DFT results

[GGA-PBEsol] Ca2Fe2Cu (Immm) (remark: not the ground state): density = 4.436 g/cm³, mean distance to the nearest neighbour = 2.594 Å, lattice constant a = 4.376 Å, lattice constant b = 4.696 Å, lattice constant c = 9.304 Å, mean distance from the Fe site to its 4 nearest neighbours = 2.411 Å
[r²SCAN] LuYO3 (Pnma, no. 62), (100) biaxial strain, ε_∥ = +3%, ε_⊥ = 0: hole mass (harmonic mean over directions) = 0.996 m_e, energy relative to the unstrained cell = 22.75 meV/atom, mean in-plane stress, positive in tension = 9.059 GPa
[HSE] H4MnSb3NS6 (R3, no. 146), lattice parameters set to H4MnAs3NS6 values: mean distance to the nearest neighbour = 1.947 Å, mean distance from the Sb site to its 3 nearest neighbours = 2.446 Å
[PBEsol+D3(BJ)] InCuBr4 (C2/m, no. 12): formation energy = -0.84 eV per atom
[LDA] SnZnCu2S4 (Aem2, no. 39): volume = 19.4 Å³ per atom; vs experiment: SnZnCu2S4 (I-4): volume = 20.02 Å³/atom (293 K, diffraction)
[GGA-PBEsol] PtRhMn4 (F-43m, no. 216) (remark: not the ground state): magnetic moment = 0.67 μB per atom
[GGA-PBEsol] VNbMgO6 (Cm, no. 8): volume = 11.6 Å³ per atom
[HSE] ZrBi2Cu2O4SeS (Cmcm, no. 63): theoretical smallest direct gap = 1.587 eV
[GGA-PBEsol] Mn2TaHf (Fm-3m, no. 225): magnetic moment = 0.09 μB per atom
[PBEsol+SOC] ordered Be2Hf0.25Zr0.75 (Fmmm, no. 69): volume = 13.2 Å³ per atom
[TASK] FeCoGa (P3m1): magnetic moment = 1.23 μB per atom
[MN15] Al4InBN6 (Cm, no. 8): onset of strong absorption (10 per μm) = 6.353 eV, reflectance at 589 nm = 11.21 %, refractive index at 589 nm = 2.007, extinction coefficient at 589 nm = 0.000, refractive index at 193 nm = 2.462, extinction coefficient at 193 nm = 0.166
[GGA-PBEsol] InFe2Ti (P4/mmm, no. 123): elastic constant C12 = 114.0 GPa, elastic constant C13 = 126.5 GPa, elastic constant C33 = 281.6 GPa, elastic constant C44 = 97.70 GPa, largest spin moment on one atom = 0.507 μB, Poisson's ratio (Hill average) = 0.281
[r²SCAN] CsSe3 (P-1, no. 2), uniaxial [001] strain of +2.4%, laterally clamped (remark: doubtful): hole mass (harmonic mean over directions) = 2.666 m_e
[LDA] ordered Ta1.5Nb0.5Ru (C2/m, no. 12) (remark: doubtful: it includes the strain energy of another functional's geometry): energy relative to the Amm2 order = -0.382 meV/atom
[SG4] W8Ni (I4/mmm, no. 139), lattice parameters set to TiW8 values: density of states within about 0.2 eV of the Fermi level = 0.837 states/eV per atom
[PET-OMat-S (machine-learned potential)] PbTm3Ge (Pm-3m, no. 221): shear modulus (Hill average) = 29.34 GPa, Young's modulus (Hill average) = 74.43 GPa, elastic constant C11 = 147.3 GPa, elastic constant C12 = 6.69 GPa, elastic constant C44 = 14.83 GPa, Poisson's ratio (Hill average) = 0.268
[GGA-PBEsol] TiGeO4 (I-4), +0.75% biaxial strain in the (001) plane: electron effective mass = 2.19 electron masses
[HSE] ZrPt3 (I4/mmm): theoretical band gap = 0.00 eV
[HSEsol+SOC] RhPtCu2Al2 (Fmm2): theoretical band gap = 0.00 eV
[GGA-PBEsol] tetragonal MoB: density of states within about 0.2 eV of the Fermi level = 0.327 states/eV per atom
[GAM] GaInS3 (P61, no. 169), under 3 GPa pressure: electron effective mass = 0.27 electron masses
[DD-r2SCANH] rhombohedral S, biaxially strained by -0.75% in the (11-20) plane: theoretical band gap = 4.04 eV; vs experiment: unstrained S (Fddd): band gap = 2.5 eV
[r²SCAN] AlCr2LaO6 (R3, no. 146) (remark: not the ground state; doubtful): hole mass (harmonic mean over directions) = 3.720 m_e